Computed values

* ordered NbAs0.5P0.5 in Imm2, #44, -0.75% biaxial strain in the (001) plane: DFT-LDA length of lattice vector a 3.310 angstrom, b 3.352 angstrom, c-axis lattice parameter 11.46 angstrom, calculated density 7.617 g/cc, average nearest-neighbor distance 2.518 angstrom, minimum first-shell coordination distance d_min of P 2.496 angstrom
* Hg3In2S6 in P3m1: rev-vdW-DF2 length of lattice vector a 4.116 angstrom, c-axis lattice parameter 19.02 angstrom, calculated density 6.091 g/cc, average nearest-neighbor distance 2.544 angstrom, minimum first-shell coordination distance d_min of S 2.489 angstrom, distance from sulfur to the furthest atom in its first coordination sphere 2.736 angstrom
* orthorhombic PtSi in Pnma, +1% uniaxial strain along [100]: GGA-PBE length of lattice vector a 5.717 angstrom, b 3.608 angstrom, c-axis lattice parameter 5.986 angstrom, calculated density 12.01 g/cc, average nearest-neighbor distance 2.443 angstrom, minimum first-shell coordination distance d_min of Si 2.443 angstrom; vs experimental value: PtSi (Pnma): a = 5.595, b = 3.603, c = 5.932 Å (diffraction, on the paper's own axes); unstrained PtSi (MnP type, Pnma): density 12.394 g/cm³ (X-ray density)
* B2NP in R3m, -1% biaxial strain in the (0001) plane: DFT-LDA length of lattice vector a 2.847 angstrom, c-axis lattice parameter 14.38 angstrom, calculated density 3.287 g/cc, average nearest-neighbor distance 1.666 angstrom, minimum first-shell coordination distance d_min of P 1.827 angstrom, distance from phosphorus to the furthest atom in its first coordination sphere 1.954 angstrom
* SrHfAs6 in Cm, #8: GGA-PBE length of lattice vector a 9.274 angstrom, b 7.776 angstrom, c-axis lattice parameter 5.324 angstrom, calculated density 6.516 g/cc, average nearest-neighbor distance 2.628 angstrom, lattice angle β of the conventional cell 108.2 degrees
* CsCl-type ScAg: GGA-PBE length of lattice vector a 3.436 angstrom, calculated density 6.256 g/cc, average nearest-neighbor distance 2.976 angstrom; vs experimental value: a = 3.412 Å (experimental lattice constant quoted from earlier work)
* R-Nb2O5 in C2/m, -1% uniaxial strain along [100]: GGA-PBEsol length of lattice vector a 12.74 angstrom, b 3.839 angstrom, c-axis lattice parameter 3.968 angstrom, calculated density 4.548 g/cc, average nearest-neighbor distance 1.858 angstrom, minimum first-shell coordination distance d_min of Nb 1.783 angstrom; vs experimental value: unstrained Nb2O5 (phase not stated): density 4.47 g/cm³ (theoretical (fully dense))
* Sr3Al2Sn2 in Immm, #71: GGA-PBEsol length of lattice vector a 4.461 angstrom, b 4.887 angstrom, c-axis lattice parameter 19.82 angstrom, calculated density 4.260 g/cc, average nearest-neighbor distance 2.973 angstrom, minimum first-shell coordination distance d_min of Sn 2.711 angstrom; vs experimental value: a = 4.465, b = 4.944, c = 19.795 Å (diffraction, on the paper's own axes)
* Hf3N2O3 in Cmcm, #63: r²SCAN length of lattice vector a 4.022 angstrom, b 10.46 angstrom, c-axis lattice parameter 10.49 angstrom, calculated density 9.206 g/cc, average nearest-neighbor distance 2.079 angstrom, minimum first-shell coordination distance d_min of O 2.056 angstrom
* AgNiAsBr in R3m, at 1.5 GPa: GGA-PBE length of lattice vector a 3.535 angstrom, c-axis lattice parameter 21.93 angstrom, calculated density 6.746 g/cc, average nearest-neighbor distance 2.510 angstrom, minimum first-shell coordination distance d_min of Ni 2.394 angstrom, distance from nickel to the furthest atom in its first coordination sphere 2.573 angstrom
* rutile VO2 in P42/mnm, no spin: GGA-PBEsol length of lattice vector a 4.571 angstrom, c-axis lattice parameter 2.744 angstrom, calculated density 4.804 g/cc, average nearest-neighbor distance 1.897 angstrom; vs experimental value: VO2 (rutile, P42/mnm): a = 4.556, c = 2.86 Å (high-temperature form), density 4.67 g/cm³
* high quartz (SiO2), +1% uniaxial strain along [0001]: r²SCAN length of lattice vector a 5.041 angstrom, c-axis lattice parameter 5.600 angstrom, calculated density 2.429 g/cc, average nearest-neighbor distance 1.610 angstrom, minimum first-shell coordination distance d_min of Si 1.610 angstrom, distance from silicon to the furthest atom in its first coordination sphere 1.610 angstrom; vs experimental value: unstrained SiO2 (β-quartz, P6222): a = 5.01, c = 5.47 Å, density 2.53 g/cm³
* CdZnO2 in P3m1: GGA-PBEsol length of lattice vector a 3.379 angstrom, c-axis lattice parameter 5.637 angstrom, calculated density 6.249 g/cc, average nearest-neighbor distance 2.018 angstrom, minimum first-shell coordination distance d_min of O 1.939 angstrom, distance from oxygen to the furthest atom in its first coordination sphere 2.197 angstrom
* Sb2Te3 in R-3m, #166, -0.5% biaxial strain in the (0001) plane: PBE+D3(BJ) length of lattice vector a 4.253 angstrom, c-axis lattice parameter 29.98 angstrom, calculated density 6.644 g/cc, average nearest-neighbor distance 3.030 angstrom, minimum first-shell coordination distance d_min of Te 3.001 angstrom, distance from tellurium to the furthest atom in its first coordination sphere 3.146 angstrom; vs experimental value: unstrained Sb2Te3 (rhombohedral, R-3m): density 6.5 g/cm³; unstrained Sb2Te3 (trigonal, R-3m): a = 4.252 Å
* InGaO3 in R-3, +0.8% uniaxial strain along [0001]: GGA-PBEsol length of lattice vector a 5.223 angstrom, c-axis lattice parameter 14.19 angstrom, calculated density 6.914 g/cc, average nearest-neighbor distance 1.988 angstrom, minimum first-shell coordination distance d_min of Ga 1.959 angstrom, distance from gallium to the furthest atom in its first coordination sphere 2.069 angstrom
* WMoO4 in Cm, at 1 GPa: PBE+D3(BJ) length of lattice vector a 9.946 angstrom, b 2.821 angstrom, c-axis lattice parameter 4.886 angstrom, calculated density 8.442 g/cc, average nearest-neighbor distance 2.034 angstrom, minimum first-shell coordination distance d_min of Mo 2.043 angstrom